First-principles data

| Crystal | Symmetry | Case | Functional | Remark | Static dielectric constant | observed |
|---|---|---|---|---|---|---|
| CaGeO3 perovskite | Pnma | - | GGA-PBEsol | - | 19 | static permittivity = 25 (perovskite, approximate, decompressed high-pressure phase, infrared reflectivity) |
| AgZn2AlS4 | I-42m | on the lattice of NaZn2AlS4 | GGA-PBEsol | - | 9 | - |
| AcCsF4 | P4/mmm | +2% uniaxial strain along [001] | GGA-PBEsol | - | 8 | - |
| Br2Cl4Cs2Ge | I4/mmm | - | GGA-PBEsol | - | 6 | - |
| CaCdS4Zn2 | Amm2 | +0.75% uniaxial strain along [100] | r2SCAN meta-GGA | - | 9 | - |
| YHSSe | P21/m | - | GGA-PBEsol | - | 12 | - |
| Cu3LiTe4Ti | P-43m | +1.5% biaxial strain in the (111) plane | r2SCAN meta-GGA | - | 10 | - |
| ordered BaS0.2Se0.8 | Immm | +2.4% uniaxial strain along [010] | GGA-PBEsol | - | 16 | - |
| AuLaO2 | R-3m | - | r2SCAN meta-GGA | - | 13 | - |
| ordered Cd0.25Zn0.75Se0.25Te0.75 | Amm2 | - | PBEsol+D3(BJ) | doubtful | 11 | - |
| Na3O4Re | I-42m | - | GGA-PBEsol | - | 9 | - |
| BeMg2Te5Zn2 | R3m | -2.4% uniaxial strain along [1-100] | r2SCAN meta-GGA | - | 9 | - |
| HfSiO4 | I41/amd | +2% biaxial strain in the (001) plane | GGA-PBEsol | - | 12 | unstrained HfSiO4 (I41/amd): static permittivity = 9.71 (powder, LCR meter at 1 MHz) |
| ordered Hg0.25Zn0.75S0.75Se0.25 | R3m | - | GGA-PBEsol | doubtful | 12 | - |
| ordered Cd0.25Zn0.75S | R3m | at 3 GPa | r2SCAN meta-GGA | - | 8 | - |
| Zn2PN3 | Cmc21 | +2% biaxial strain in the (010) plane | r2SCAN meta-GGA | - | 11 | - |